Calculated properties

Q: What does r2SCAN give for ReWN2 (P63/mmc, No. 194)?
A: The computed band gap is 0.00 eV.

Task: estimate the HSE06 result for aluminum orthoarsenate (AlAsO4) (P-421m, No. 113).
Answer: computed band gap 3.45 eV

Q: What does HSE06 give for Mg3B2I12 (P-3)?
A: The computed band gap is 3.67 eV.

Q: What does PBEsol give for Sc3RhB2 (Pbcm)?
A: The computed band gap is 0.00 eV.

Q: What does HSE06 give for Al4Ni3Tc7V7B14 (Amm2, No. 38)?
A: The computed band gap is 0.00 eV.

Task: estimate the GW (G0W0@HSE06) result for NO22Zr6S5F15 (P1, No. 1) (start: HSE06).
Answer: computed band gap 6.80 eV

Task: estimate the r2SCAN result for Cu5Si2 (Pmmn).
Answer: computed band gap 0.00 eV

Q: What does r²SCAN+rVV10 give for ScSbF6 (R-3, No. 148)?
A: The computed band gap is 4.50 eV.

Q: What does HSE06 give for rutile magnesium difluoride?
A: The computed band gap is 9.54 eV.
When it is measured, the band gap is 12.4 eV (reflectance).

Q: What does r2SCAN give for Mo6AlNiMg3N12 (P312, No. 149)?
A: The computed band gap is 0.00 eV.

Task: estimate the r2SCAN result for Ta3ScN6 (F-43m, No. 216).
Answer: computed band gap 1.16 eV

Q: What does r2SCAN give for ZnGaAsPo (P63mc)?
A: The computed band gap is 0.00 eV.

Q: What does r²SCAN+rVV10 give for ordered Mg0.5Cd0.5Sb (P42/mmc, No. 131)?
A: The computed band gap is 0.00 eV.

Q: What does r2SCAN give for Sr3O6S (P-1, No. 2)?
A: The computed band gap is 3.45 eV.

Task: estimate the r²SCAN+rVV10 result for GaHfSbO6 (P21).
Answer: computed band gap 3.57 eV

Task: estimate the r2SCAN result for Ba2GeO3 (P21/m, No. 11).
Answer: computed band gap 1.20 eV

Task: estimate the r²SCAN+rVV10 result for RuLaF7 (Pna21, No. 33).
Answer: computed band gap 0.65 eV

Task: estimate the r²SCAN+U+rVV10 result for InCoTeO5 (P21/c, No. 14).
Answer: computed band gap 2.18 eV

Task: estimate the HSE06 result for Pb4Tl2Cs3 (Immm, No. 71).
Answer: computed band gap 0.71 eV

Q: What does r2SCAN give for PbCaSr2O (P4/mmm, No. 123)?
A: The computed band gap is 0.00 eV.

Task: estimate the HSE06 result for FeN (F-43m).
Answer: computed band gap 1.45 eV

Q: What does r2SCAN give for MoSr2OS3 (Pc, No. 7)?
A: The computed band gap is 0.26 eV.

Task: estimate the r2SCAN result for Ti4B2N (P21/m, No. 11).
Answer: computed band gap 0.00 eV

Q: What does GW (G0W0@r²SCAN) give for ordered Cs1.5Rb0.5PbSn (Cc, No. 9) (start: r²SCAN)?
A: The computed band gap is 1.55 eV.